[r²SCAN] tetragonal Cr2GaGe [P-4m2]: computed band gap = 0.00 eV
[r²SCAN, harmonic] monoclinic Ca3TbAlTi3O12 [Pc]: lowest optical phonon at Γ (negative if imaginary) by r2SCAN = 88 cm⁻¹, highest phonon at Γ without the LO shift by r2SCAN = 808 cm⁻¹, lowest phonon among the waves that double the cell (negative if imaginary) by r2SCAN = 71 cm⁻¹, most imaginary phonon (negative, or 0 if there is none) by r2SCAN = 0 cm⁻¹, top of the phonon spectrum by r2SCAN = 812 cm⁻¹, mean phonon frequency by r2SCAN = 363 cm⁻¹
[r²SCAN] Mg3Mo [P4/nmm]: density = 3.38 g/cm³, energy above competing phases = 38 meV/atom, cohesive energy = 2.65 eV/atom, states at Fermi level = 0.48 per eV per atom
[r²SCAN] YNbO3 [P-1]: computed least direct gap = 0.55 eV
[r²SCAN] Ca2La3Ge5 [Pnma]: volume = 26.1 Å³ per atom
[HSE] tetragonal AlOsO4 [P-42_1m]: computed least direct gap = 1.62 eV
[r²SCAN] trigonal ZnBeWMoN4 [P3m1]: shear modulus = 143 GPa, Young's modulus = 366 GPa
[r²SCAN] B5O3N3 [Ama2], (100) surface: surface energy = 3.08 J/m²
[r²SCAN] rhombohedral Pm3Sc3Tl2C2 [R-3m] (remark: 4f moments left out): magnetic moment = 0.00 μB per atom
[r²SCAN+U] hexagonal Cu3MnScHfO6 [P6_322]: volume = 13.0 Å³ per atom
[r²SCAN+rVV10] Sc2O3 [R-3c]: formation energy = -3.88 eV per atom; vs measured: Sc2O3 (Ia-3): formation enthalpy = -1910.6 kJ/mol
[r²SCAN+U] orthorhombic Ti2Ge2O5 [P222_1]: volume = 13.2 Å³ per atom
[r²SCAN] orthorhombic LiClO4 [Pnma]: volume = 11.8 Å³ per atom; vs measured: volume = 12.05 Å³/atom (diffraction)
[r²SCAN+U+rVV10] Bi2Fe2O5 [P3]: largest atomic moment = 3.95 μB, magnetisation = 0.00 T, lead of parallel spins over the best other order = -116 meV per magnetic atom
[r²SCAN+rVV10] monoclinic MgNiFeSnSe4 [P2_1/m]: magnetic moment = 0.00 μB per atom
[r²SCAN] hexagonal SrRh2Se4 [P-6]: density = 6.84 g/cm³, energy above competing phases = 110 meV/atom, cohesive energy = 4.19 eV/atom